Simulation summary

Within PBE, a Zr2CN(11-20) slab (R-3m, No. 166) (6.6 Å slab) is found to have a work function Φ of 3.2 eV.

Within PBEsol, a hcp Ru(0001) slab (P6_3/mmc, No. 194) (4.3 Å slab) is found to have a work function Φ of 5.1 eV. When the (0001) surface of Ru (P63/mmc) is measured, the work function is 5.4 eV ((0001) face).

A (0001) slab of Mn3Ir (roughly 8 angstroms thick) was studied in LDA, where its work function Φ equals 5.1 eV.

a RuIrO4(100) slab (P-42_1m, No. 113) (8.9 Å slab) was studied in LDA, where its work function Φ equals 5.9 eV.

Within PW91, a hexagonal NiSe(10-10) slab (9.4 Å slab) is found to have a work function Φ of 5.0 eV.

The (001) surface of CoCu3 (Cmcm) (7.0 Å film) was studied in PBE, where its work function Φ equals 4.4 eV.

a Mo3InSe3(0001) slab (P6_3/m, No. 176) (11.2 Å slab) was studied in RPBE, where its work function Φ equals 4.1 eV.

a LiCaMg2(110) slab (P4/mmm, No. 123) (7.7 Å slab) was studied in PBEsol, where its work function Φ equals 2.3 eV.

Within PBE, a tetragonal Pt2Si(100) slab (3.9 Å slab) is found to have a work function Φ of 5.4 eV. In experiments on Pt2Si (I4/mmm), the work function is 5.17 eV (photoemission in ultrahigh vacuum).

The (001) surface of rock-salt InN (Fm-3m) (4.7 Å film) was studied in RPBE, where its work function Φ equals 4.1 eV.

an YNi2B2C(100) slab (I4/mmm, No. 139) (3.5 Å slab) was studied in r2SCAN, where its work function Φ equals 4.4 eV.

a CdSnP2(11-20) slab (R3m, No. 160) (6.2 Å slab) was studied in vdW-DF-C09, where its work function Φ equals 5.1 eV.

Within r2SCAN, a TiW2(010) slab (Cmmm, No. 65) (20.2 Å slab) is found to have a work function Φ of 4.6 eV.

A (110) slab of Cu (roughly 8 angstroms thick) was studied in LDA, where its work function Φ equals 4.8 eV.

Within r2SCAN, the (11-20) surface of TiNbN2 (P-6m2) (8.7 Å film) is found to have a work function Φ of 4.0 eV.

Within PBEsol, an AuCuSn2(10-10) slab (P-3m1, No. 164) (7.3 Å slab) is found to have a work function Φ of 4.3 eV.